Simulation summary

PBEsol run on SrLaO4 in C2/m, C2/m order with 54% unlike pairs finished: cell volume per atom = 16 Å³/atom
MACE-MPA-0 (machine-learned potential) run on AlMo₃ in Immm, no. 71 finished: cell volume per atom = 15 Å³/atom
r2SCAN run on ordered Mg₀.₇₅Hg₀.₂₅Te₀.₂₅Se₀.₇₅ in R3m, no. 160 finished: cell volume per atom = 29 Å³/atom
GFN1-xTB (tight binding) run on B₅N₄Sb in Imm2, no. 44 finished: cell volume per atom = 8 Å³/atom
r2SCAN run on Ba₃ScMn₂O₉ in P3̄m1, no. 164 finished: cell volume per atom = 13 Å³/atom
r2SCAN run on Nb₅MoCo₄ in P4/mmm, no. 123 (remark: doubtful: a missing or small moment may come from starting with too little spin, or none) finished: cell volume per atom = 15 Å³/atom
PBEsol run on Li₃CrO₃H₃ in R3, no. 146 finished: cell volume per atom = 9 Å³/atom
SCAN run on ScTiRuIn in P4mm, no. 99 finished: cell volume per atom = 18 Å³/atom
PBEsol run on La₂OsRu₂Ni in C2/m, no. 12 finished: cell volume per atom = 18 Å³/atom
HSE06+D3(BJ) run on C₇H₅Br₂NO₂ in P1̄, no. 2, -1.5% uniaxial strain along [001] finished: cell volume per atom = 12 Å³/atom [lab value: unstrained C7H5Br2NO2 (P-1): volume = 12.35 Å³/atom (293 K, diffraction)]
vdW-DF2 run on InMn₄NiSe₈ in F4̄3m, no. 216 (remark: doubtful) finished: cell volume per atom = 24 Å³/atom
rev-vdW-DF2 run on Ge₂ZrF₈ in C2/m, no. 12 finished: cell volume per atom = 16 Å³/atom
PBEsol run on Cs₂InBiBr₆ in Fm3̄m, no. 225, -1% biaxial strain in the (001) plane finished: cell volume per atom = 39 Å³/atom
PBEsol run on CdSe in R3m finished: cell volume per atom = 28 Å³/atom [lab value: CdSe (P63mc): volume = 28.05 Å³/atom (diffraction)]
PBEsol run on Ga₂NSb in P3m1, no. 156 finished: cell volume per atom = 19 Å³/atom
SevenNet-l3i5 (machine-learned potential) run on InGa2Al2P5 in C2221 finished: cell volume per atom = 22 Å³/atom